When magnesium cadmium zinc oxide (Mg2CdZnO4) in No. 166 is calculated with PBE+D3(BJ), the electron effective mass is 0.25 m_e.

When a neutral vacancy on the Zn sublattice (next to 1 S and 3 Se) in Zn2SSe in No. 160 (28-atom cell, μ_i = μ_i(pure element)) is calculated with GGA-PBEsol, the formation energy is 3.30 eV.

We ran vdW-DF-cx on an isolated sheet of 2H-WSSe (number of layers: 2) and found that its computed band gap is 1.03 eV. In the lab, WSSe (P3m1) shows an optical gap of 1.89 eV (film, 1 layer, 4 K, reflectance contrast and photoluminescence).

We ran GGA-PBEsol on zinc hafnium zirconium oxide (Zn4Hf3ZrO12) in No. 146 and found that its volume is 11.5 Å³/atom.

When a (001)-oriented tetragonal GeO2 surface (5.8 Å slab) is calculated with r2SCAN meta-GGA, the ionization potential is 8.53 eV.

When Al5Ga3C2O8 in No. 1 is calculated with MACE-MPA-0 (machine-learned potential), the transverse speed of sound in a polycrystal is 3.941 km/s and the elastic Debye temperature is 554.8 K.

We ran GGA-PBE on δ′-NbN in P63/mmc (remark: doubtful: it includes the strain energy of another functional's geometry) and found that its formation energy is -1.10 eV/atom. Measurements on NbN (hexagonal) find a formation enthalpy of -56.8 kcal/mol.

When In at the Sn position in α-PbO2-type SnO2 in No. 60 (1/8 substitution) is calculated with r2SCAN meta-GGA, the substitution energy is 2.45 eV.

When an isolated sheet of zirconium telluride (ZrTe2) in No. 164 (number of layers: 2) is calculated with DFT-LDA, the work function is 5.15 eV.

When a neutral Si-on-Ni antisite in cobalt nickel silicide (CoNi2Si6) in No. 164 (calculated in a cell of 36 atoms) is calculated with GGA-PBEsol, the density of states within about 0.4 eV of the Fermi level is 0.263 states/eV per atom.

We ran SevenNet-0 (machine-learned potential) on Li4H3O3Cl in No. 11 and found that its volume is 11.4 Å³/atom.

When S substituting for Se in rock-salt PbSe in Fm-3m (1 in 16) is calculated with DFT-LDA (remark: doubtful: it includes the strain energy of another functional's geometry), the substitution energy is -0.13 eV.

When Nb at the Ta position (next to 6 Te) in TaSTe in No. 187 (25% Nb doping) is calculated with rev-vdW-DF2 (remark: doubtful), the density of states within about 0.4 eV of the Fermi level is 0.823 states/eV per atom.

When a neutral B-on-Ga antisite in calcite-type GaBO3 in No. 167 (calculated in a cell of 40 atoms) is calculated with GGA-PBE, the computed widest gap near the Fermi level is 3.401 eV and the computed gap between filled and empty levels is 3.401 eV.

When Ni substituting for Cu in Cu in Fm-3m (1 in 27) is calculated with PET-OMat-S (machine-learned potential), the substitution energy is -0.01 eV.

When a neutral vacancy on the As sublattice (site 7 of 7) in gallium aluminum arsenide (Ga3Al4As7) in No. 8 (42-atom cell, μ_i = μ_i(pure element)) is calculated with PET-OMat-S (machine-learned potential), the formation energy is 3.70 eV.